| Compound | Symmetry | Case | lab value | Method | Calculated lowest direct bandgap [eV] |
|---|---|---|---|---|---|
| cubic perovskite magnesium metastannate | - | - | - | DFT-LDA | 1.837 |
| GeSiO4 | Cmmm | - | - | WC | 3.079 |
| trigonal Zr3S2Se4 | P-3m1, #164 | in the Sn3S2Se4 lattice | - | r2SCAN+D3(BJ) | 1.042 |
| tetragonal scandium niobate | P-4m2, #115 | - | ScNbO4 (monoclinic wolframite-type, P2/c): band gap 4.8 eV (powder, UV-vis diffuse reflectance) | HSEsol | 3.542 |
| NaScZn4As4 | P2/m | - | - | HSE06 hybrid DFT | 0.673 |
| monoclinic Mg2SnGeN4 | Pc, #7 | under uniaxial strain of -2% in the [001] direction | - | HSE06@PBE | 3.004 |
| 4H-silicon carbide | - | - | SiC (3C, F-43m): smallest direct gap 6.0 eV (298 K) | HSE06@PBE | 4.409 |
| rhombohedral indium sulfide | R-3m, #166 | biaxial ε∥ = +0.75%, (0001) plane | unstrained In2S3 (β, I41/amd): smallest direct gap 2.0 eV (300 K, optical) | r2SCAN+rVV10 | 1.389 |
| GeSi2N4 | Pm | +1% uniaxial strain along [100] | - | HSE06@PBE | 5.030 |
| SrSe2 | I4/mmm | - | - | PBE+D3(BJ) | 0.701 |
| 2H-copper aluminum oxide | P63/mmc, #194 | external pressure of 12 GPa | - | TPSS | 2.568 |
| tetragonal PbPdF4 | I4/mcm, #140 | - | - | revPBE | 0.801 |
| antifluorite sodium sulfide | Fm-3m, #225 | +1% biaxial (001) strain at constant perpendicular cell length | - | PBE+D3(BJ) | 2.587 |
| monoclinic TaNbV2O10 | Pm, #6 | biaxial ε∥ = -2.4%, (100) plane | - | DFT (PBEsol) | 2.167 |
| monoclinic Sc4GaAl3N8 | Pm, #6 | under uniaxial strain of -2% in the [100] direction | - | DFT (PBE) | 0.560 |
| ilmenite-type calcium stannate | - | under uniaxial strain of +1% in the [0001] direction | - | HSE06@PBE | 4.981 |
| monoclinic ZrHfSiO6 | P2, #3 | - | - | r2SCAN0 | 7.419 |
| ZrO2 | P42/nmc | +1.2% uniaxial strain along [110] | ZrO2 (tetragonal, P42/nmc): smallest direct gap 5.87 eV (film, nanostructure, 5 nm layers in Al2O3 nanolaminate, Al2O3 absorption subtracted, optical transmission and reflection) | r2SCAN meta-GGA | 4.680 |
| tetragonal RbAgO | I4/mmm, #139 | starting from the I4/mmm structure | - | HSE06@PBE | 2.980 |
| trigonal Ga3AlAs4 | P3m1, #156 | external pressure of 2 GPa | Ga0.75Al0.25As (alloy, F-43m): band gap 1.81 eV (film, 300 K, direct, reflectivity) | HSEsol | 1.320 |
| gallium(II) sulfide | - | 2D slab | - | r2SCAN+SOC | 3.006 |
| brownmillerite barium indate | - | - | optical gap 2.94 eV (at an unstated temperature, by diffuse reflectance spectroscopy, on a polycrystal) | HSE06@PBE | 2.262 |
| rhombohedral Ag3AsSe3 | R3c, #161 | - | - | mBJ | 1.589 |
| trigonal PbMgSe2 | P3m1, #156 | - | - | HSE06@PBE | 2.173 |
| cubic Cs2NaBiI6 | Fm-3m, #225 | biaxial ε∥ = -0.75%, (111) plane | - | DFT (PBE) | 2.355 |
| rhombohedral Cd2Zn3S3Se2 | R3m, #160 | under uniaxial strain of +1.5% in the [0001] direction | - | DFT-LDA | 1.245 |
| Ti2Si3C5 | P3m1 | +1% uniaxial strain along [0001] | - | HSE06 hybrid DFT | 2.048 |
| CuPt-ordered InAlP2 | - | external pressure of 0.5 GPa | Al0.5In0.5P (alloy, F-43m): smallest direct gap 2.61 eV (film, 6e+17 carriers per cm³, p-type cladding layer in laser structure, photoreflectance) | HSE06@PBE | 2.435 |
| hexagonal WMoS4 | P-6m2, #187 | biaxial ε∥ = +1%, (0001) plane | unstrained Mo0.5W0.5S2 (alloy, P63/mmc): smallest direct gap 1.86 eV (300 K, A exciton transition energy, exciton binding not added) | DFT-LDA | 1.441 |
| hexagonal lanthanum chloride | P63/m, #176 | external pressure of 6 GPa | LaCl3 (P63/m) at ambient pressure: optical gap 6.53 eV (10 K, luminescence excitation spectrum) | PBE0@PBE | 7.480 |
| cubic calcium sulfate | F-43m, #216 | - | - | DFT (PBE) | 5.055 |
| Sr3Zr2TiO9 | Cmmm | - | - | PBE0 | 5.222 |